{"formula": "TiCo2RuSi4", "sg": "R-3m", "xc": "SevenNet-0 (machine-learned potential)", "cell volume per atom [A^3/atom]": 12.5}
{"formula": "SnO", "sg": "Pmn21", "case": "-0.5% biaxial strain in the (010) plane", "measured": "unstrained SnO (P4/nmm): smallest direct gap 2.27 eV", "xc": "HSE06@PBE", "computed direct band gap [eV]": 2.514}
{"formula": "TiFeVO5", "sg": "Cm", "xc": "PET-OMat-S (machine-learned potential)", "G_H [GPa]": 65.94, "VRH-averaged elastic modulus E [GPa]": 174.4, "ν (Hill average)": 0.323, "v_L (polycrystal) [km s⁻¹]": 7.833, "shear sound speed (polycrystalline) [km s⁻¹]": 4.008, "Debye temperature (elastic) [K]": 586.1}
{"formula": "ZnNa2GeO4", "sg": "Pmm2", "xc": "MACE-MPA-0 (machine-learned potential)", "remark": "without LO-TO splitting", "maximum zone-center phonon frequency (no LO-TO splitting) [cm-1]": 574}
{"formula": "SiGe", "sg": "P-3m1", "case": "ε_biax = +1.5% in the (0001) plane", "measured": "Si0.5Ge0.5 (diamond-type random alloy, Fd-3m): highest zone-centre phonon 490 cm⁻¹ (film, 300 K, Raman scattering)", "xc": "GFN1-xTB (tight binding)", "remark": "without LO-TO splitting", "maximum zone-center phonon frequency (no LO-TO splitting) [cm-1]": 412}
{"formula": "MgHg2STe2", "sg": "Imm2", "case": "-1% uniaxial strain parallel to [100]", "xc": "MACE-MPA-0 (machine-learned potential)", "strain energy per atom [meV atom⁻¹]": 0.461, "σ_uniaxial (tensile > 0) [GPa]": -0.447}
{"formula": "SnCuNi2", "sg": "R3m", "measured": "SnCuNi2 (Fm-3m): volume 13.05 Å³/atom (diffraction)", "xc": "SevenNet-0 (machine-learned potential)", "cell volume per atom [A^3/atom]": 13.4}
{"formula": "Mo2WNbS8", "sg": "Cm", "xc": "PBE+D3(BJ)", "ΔE_f [eV/atom]": -1.04}